Formula  Symmetry  System  Functional  Remark  Result  measured
SrPH  R3m, no. 160  -  PBEsol on HSE06 bands with spin–orbit coupling  -  isotropic average of the electron mobility at T = 300 K 66.02 cm2/V·s; basal-plane electron mobility at 300 K 63.20 cm2/V·s; electron mobility along the c axis at 300 K 71.65 cm2/V·s; μ_h (300 K, directional average) 66.71 cm2/V·s; hole mobility in the ab plane at 300 K 71.56 cm2/V·s; μ_h along c at 300 K 57.02 cm2/V·s  -
La2AsTe  R3m, no. 160  -  SevenNet-0 (machine-learned potential)  without LO-TO splitting  maximum zone-center phonon frequency (no LO-TO splitting) 147 cm-1  -
BaCaSbBr  R-3m, no. 166  -  HSE06 hybrid DFT  -  theoretical E_g 2.6 eV  -
TaRu5Si4  P4/mmm, no. 123  +0.75% isotropic strain within the (110) plane  SevenNet-0 (machine-learned potential)  -  atomic volume 13 Å³/atom  -
YZrCo3Al  R3m, no. 160  -  vdW-DF3-opt1  -  atomic volume 15 Å³/atom  -
Mn3Sn  Pm-3m  -  DFT (PBEsol)  not the ground state  atomic volume 13 Å³/atom  Mn3Sn (P63/mmc): volume 15.77 Å³/atom (diffraction)
CsKAgSb  Ama2  -  PET-OMAD-S (machine-learned potential)  -  θ_D^el 138.4 K  -
Sc3AlN4  C2/m  +0.75% biaxial strain in the (001) plane  r2SCAN meta-GGA  -  maximum first-shell N–neighbour separation r_max 2.275 angstrom; (001) out-of-plane strain -0.455 %  -
YbPdAu4  F-43m, no. 216  -  r2SCAN meta-GGA  -  ρ 15.43 g/cc; average nearest-neighbor distance 2.880 angstrom; cell length a 7.717 angstrom; avg. NN distance at the Au site (6 neighbors) 2.728 angstrom  -
Ca2WO5  C2, no. 5  -  DFT (PBEsol)  without LO-TO splitting  maximum zone-center phonon frequency (no LO-TO splitting) 815 cm-1  -
L12 Ni3Ge  -  -0.8% axial strain in the [111] direction  DFT (PBEsol)  -  DOS within ~0.2 eV of E_F 0.587 states/eV per atom; average v_F 1.453 10⁵ m/s; E_strain 0.686 meV per atom; σ (uniaxial, tension positive) -2.521 GPa  -
ZnPd2Cu  Fm-3m  -0.8% biaxial strain in the (110) plane  CHGNet 0.3.0 (machine-learned potential)  without LO-TO splitting  maximum zone-center phonon frequency (no LO-TO splitting) 157 cm-1  -
Fr2MoCuI6  Fm-3m, no. 225  P = 0.5 GPa  PBEsol+SOC  not the ground state  theoretical E_g 0.0 eV  -
foordite (tin niobate)  -  -  DFT (PBEsol)  -  low-frequency dielectric constant 74  -
InSbSeTe2  C2/m  +3% uniaxial strain along [010], other dimensions held  MACE-MPA-0+D3(BJ) (machine-learned potential)  -  lowest zone-center optical phonon frequency (negative if imaginary) 36.16 cm-1  -
CoSn2I6  C2/m, no. 12  -  HSE06 hybrid DFT  -  theoretical E_g 1.6 eV  -